According to hybrid DFT (HSE06), Ba2 Bi1 Nb1 O6 (I4/m, No. 87) has a computed electronic band gap of 3.3 eV. In the lab, Ba2 Bi1 Nb1 O6 (double perovskite, R-3) shows a band gap of 2.8 eV (film, 300 K, UV-vis-NIR absorption).
According to hybrid DFT (HSE06), Zr3N2Se2Br2 (R-3m) has a computed electronic band gap of 0.8 eV.